Simulation summary

Task: estimate the PBEsol result for Si: the Si(001) surface with 2 Sn and 1 H added, structure 1b9fef.
Answer: energy from the start 0.06 eV

Task: estimate the r²SCAN result for Na2ZrS3 (C2/m).
Answer: binding energy of a hydrogen-like donor 54.64 meV, orbital radius of a hydrogen-like donor 8.1 Å and static permittivity that screens a point charge 16.5

Q: What does r²SCAN give for Na2PtH6 (P63mc)?
A: The computed band gap is 4.31 eV.

Q: What does r²SCAN give for Cs3GaF6 (C2/m)?
A: The formation energy is -3.04 eV/atom.

Task: estimate the r2SCAN+rVV10 result for Rb2TeF6 (Fm-3m).
Answer: computed band gap 4.41 eV

Task: estimate the r2SCAN+rVV10 result for Nb3BS (Cmcm).
Answer: volume 14.9 Å³/atom

Task: estimate the r2SCAN+rVV10 result for hexagonal ZnIn2S4 (P3m1).
Answer: magnetic moment 0.00 μB/atom

Task: estimate the r²SCAN result for Nd3Lu4Mg13 (R3m) (remark: 4f levels left out).
Answer: computed band gap 0.00 eV

Q: What does r²SCAN give for CeRu2C2 (Fddd)?
A: The volume is 13.8 Å³/atom.

Q: What does r2SCAN+rVV10 give for Sr2ZnBeF8 (I-4)?
A: The formation energy is -3.67 eV/atom.

Task: estimate the r²SCAN result for YRu2P2 (I4/mmm).
Answer: magnetic moment 0.00 μB/atom

Task: estimate the r2SCAN+rVV10 result for KBaP7 (P21/m).
Answer: volume 29.7 Å³/atom

Task: estimate the r²SCAN result for the (10-17) surface of La2NH (R-3m) (remark: perhaps lowered by a distortion).
Answer: surface energy 0.75 J/m2

Q: What does r²SCAN give for the (100) surface of LaPdBi (F-43m)?
A: The surface energy is 0.82 J/m2.

Q: What does r²SCAN give for a neutral O vacancy in Ba2AlNbO6 (Fm-3m) (O-rich)?
A: The formation energy is 6.80 eV.

Q: What does r2SCAN+rVV10 give for LiPaO3 (R-3m)?
A: The volume is 12.3 Å³/atom.

Measurements on KErS2 (R-3m) find a volume of 25.17 Å³/atom (296 K, diffraction).
Q: What does r²SCAN give for KErS2 (R-3m)?
A: The volume is 25.3 Å³/atom.

Task: estimate the r2SCAN+rVV10 result for Rb2LiYCl6 (I4/m).
Answer: magnetic moment 0.00 μB/atom

Task: estimate the r²SCAN result for Mg9Rh6Pt4Al2 (I4/mmm).
Answer: formation energy -0.79 eV/atom

Task: estimate the the study of a defect (r2SCAN+rVV10, against HSE06's band edges, with one trapped carrier's self-interaction removed) result for P on S's site in Tl3AsS4 (Pnma).
Answer: defect's formation energy in mid-gap, under the growth that favours it 2.54 eV, peak energy of the acceptor's emission 0.69 eV and defect's classical barrier to capture 0.30 eV

Q: What does r2SCAN+rVV10 give for the (100) face of antiperovskite La3PbC?
A: The surface energy is 0.89 J/m2.

Task: estimate the r²SCAN result for SrPbTi2O6 (R3).
Answer: magnetic moment 0.00 μB/atom

Q: What does RPBE give for +1% strained Os(0001) at 1 Pa and 25 °C?
A: The lowest exchange energy with the second layer is 0.00 eV, the barrier of O + H is 1.68 eV and the barrier of OH + H is 0.83 eV.

Task: estimate the HSE result for HfNF (P21/m).
Answer: computed least direct gap 3.46 eV